| Compound | Symmetry | Functional | Average volume per atom [Å³ per atom] | measured |
|---|---|---|---|---|
| KNaTe | Pnma | GGA-PBE | 34.8 | volume 33.78 Å³/atom (diffraction) |
| K2AlF5 | P4/mmm, No. 123 | GGA-PBE | 17.2 | volume 16.45 Å³/atom (diffraction) |
| K2CoH7 | Imm2 | r²SCAN | 13.1 | - |
| Th3P4-type La3S4 | - | GGA-PBEsol | 22.8 | volume 23.52 Å³/atom (diffraction) |